Calculated properties

r2SCAN+U run on BiMnFeCmO6 [P2_1, #4] finished: volume = 11.8 Å³/atom
r²SCAN run on La2 N1 O1 [R-3m, #166] finished: bulk modulus = 132 GPa
r2SCAN+rVV10 shifted to the HSE06 gap run on C11H10O2 [P-1, #2] finished: onset of direct absorption at 1 per μm = 3.53 eV, calculated onset above band gap = 0.03 eV, onset of direct absorption at 10 per μm = 3.57 eV, direct absorption at 589 nm = 0.00 per μm, efficiency of an ideal solar cell 0.5 μm thick by direct absorption = 1.1 %
r²SCAN run on Ag3 Rh1 Sc4 [P4/mmm, #123] finished: nearest neighbours (Sc–Rh) = 2.82 Å, nearest neighbours (Sc–Ag) = 2.94 Å
r²SCAN run on Ca3 Ga4 Ir4 [I-43m, #217] finished: calculated band gap with spin-orbit coupling = 0.00 eV
r²SCAN run on TaNbInC [P-3m1] finished: interband ε2 (3 eV) = 20, interband ε2 (5 eV) = 12
r²SCAN run on Sn6SiO8 [F-43m] finished: distance to the next valence band = 0.00 eV
r²SCAN run on Ni3 Pt7 [P-1, #2] finished: nearest neighbours (Ni–Pt) = 2.57 Å, nearest neighbours (Pt–Pt) = 2.64 Å
r²SCAN run on C1 Co1 Fe2 Ga1 [C2/m, #12] finished: electrons per atom (filled shells, Ga 4p) = 2.6, band centre from the Fermi level (filled shells, Ga 4p) = -3.80 eV, electrons per atom (filled shells, C 2p) = 3.5, band centre from the Fermi level (filled shells, C 2p) = -5.62 eV
r²SCAN run on Co1 In1 N1 Ni2 [P4/mmm, #123] finished: nearest neighbours (Co–N) = 1.88 Å, nearest neighbours (Ni–N) = 1.94 Å, nearest neighbours (Ni–In) = 2.70 Å
r2SCAN+U run on Ag1 Co1 F5 [C2/m, #12] finished: volume = 14.2 Å³/atom; vs measured: Ag1 Co1 F5 (C2/c): volume = 13.41 Å³/atom (293 K, diffraction)
r2SCAN+U run on double perovskite Sr2CuOsO6 finished: width of hyperbolic range = 0.00 eV, mean interband ε2 from 800 to 2500 nm = 1.3
HSE run on Rb2MnGeS4 [Fddd] finished: calculated least direct gap = 3.17 eV
r²SCAN run on F8 Hg1 Li1 Zn2 [Cmmm, #65] finished: distance to the next valence band of its spin = 0.00 eV
r2SCAN shifted to the HSE06 gap run on Ag2AlSbS4 [P1] finished: refractive index at long wavelengths = 2.70, electronic permittivity = 7.26, refractive index at 589 nm = 3.06, birefringence at long wavelengths = 0.349, birefringence at 589 nm = 0.556, onset of direct absorption at 1 per μm = 2.19 eV
r2SCAN+rVV10 run on C18H28MnN6O2S2 [P-1, #2] finished: field gradient Vzz (Mn) = 6.34 ×10²¹ V/m², field gradient's asymmetry (Mn) = 0.12, quadrupole coupling size (Mn) = 50.6 MHz, highest NQR line (Mn) = 15.1 MHz, field gradient Vzz (O) = -17.2 ×10²¹ V/m², field gradient's asymmetry (O) = 0.79
r²SCAN run on Ir1 Mg1 O6 Pb2 [P2_1/c, #14] finished: volume = 12.5 Å³/atom
r2SCAN+SOC run on BaSrHgSn [F-43m] finished: r2SCAN gap with the coupling = 0.16 eV
r2SCAN shifted to the HSE06 gap run on Fe1 S2 Tl1 [C2/m, #12] finished: calculated onset above band gap = 0.18 eV, onset of direct absorption at 10 per μm = 2.69 eV, direct absorption at 589 nm = 0.00 per μm, efficiency of an ideal solar cell 0.5 μm thick by direct absorption = 11.9 %
r2SCAN shifted to the HSE06 gap run on NaAgZnF4 [Imma] finished: refractive index at 589 nm (along a) = 1.53, refractive index at 589 nm (along b) = 1.51, refractive index at 589 nm (along c) = 1.53
r2SCAN+U run on Fe10 O29 Sr10 [Pmmm, #47] finished: magnetisation = 0.14 T, spin polarisation at Fermi level = 56 %
r²SCAN run on In1 Pd6 Zn1 [P4/mmm, #123] finished: states at the Fermi level = 0.90 per eV per atom
r²SCAN run on AgAu2 [Cmcm] finished: elastic constant (C11) = 155 GPa, elastic constant (C12) = 126 GPa, elastic constant (C13) = 124 GPa, elastic constant (C22) = 155 GPa, elastic constant (C23) = 126 GPa, elastic constant (C33) = 157 GPa
r²SCAN run on K2 Mo3 O12 Th1 [C2/c, #15] finished: electrons per atom (filled shells, K 3p) = 6.0, band centre from the valence band top (filled shells, K 3p) = -10.32 eV, electrons per atom (filled shells, Th 6d) = 1.3, band centre from the valence band top (filled shells, Th 6d) = -3.16 eV, electrons per atom (filled shells, Th 5f) = 0.6, band centre from the valence band top (filled shells, Th 5f) = -1.97 eV
r2SCAN+U run on Ba3 La1 O9 Pu2 [P3m1, #156] finished: field gradient Vzz (La) = 0.28 ×10²¹ V/m², field gradient's asymmetry (La) = 0.00, quadrupole coupling size (La) = 1.41 MHz, highest NQR line (La) = 0.301 MHz
r²SCAN run on Li2NiP2S6 [P312] finished: mean Bader charge (Li) = 0.90 e, mean Bader charge (Ni) = 0.87 e, mean Bader charge (P) = 1.26 e, mean Bader charge (S) = -0.86 e
r2SCAN+rVV10 run on Bi4 S7 Sb1 [Cm, #8] finished: mean Bader basin volume (Bi) = 23.1 Å³, mean Bader basin volume (Sb) = 21.1 Å³, mean Bader basin volume (S) = 27.3 Å³
r2SCAN+rVV10 shifted to the HSE06 gap run on S3 Se1 Sn1 Zr1 [Pmn2_1, #31] finished: refractive index at long wavelengths = 2.93, electronic permittivity = 8.59, refractive index at 589 nm = 3.34, birefringence at long wavelengths = 0.406, birefringence at 589 nm = 0.771, onset of direct absorption at 1 per μm = 1.51 eV
r²SCAN run on Au6 Pd1 Zn5 [Cmmm, #65] finished: field gradient Vzz (Pd) = 3.30 ×10²¹ V/m², field gradient's asymmetry (Pd) = 0.32, quadrupole coupling size (Pd) = 52.7 MHz, highest NQR line (Pd) = 15.5 MHz
r²SCAN run on Ag2 Ge1 Mn1 S4 [I-42m, #121] finished: largest spin moment within a sphere = 4.21 μB
r2SCAN shifted to the HSE06 gap+SOC run on Bi1 Cs1 Hg1 Te3 [Cmcm, #63] finished: refractive index at 589 nm (along a) = 4.35, refractive index at 589 nm (along b) = 3.82, refractive index at 589 nm (along c) = 3.20
r²SCAN run on Ni2 Rh1 Y6 [Immm, #71] finished: absorption of a small sphere in water (400 to 700 nm) = 17 μm²/μm³, absorption of a small sphere in water (700 to 1350 nm) = 5.1 μm²/μm³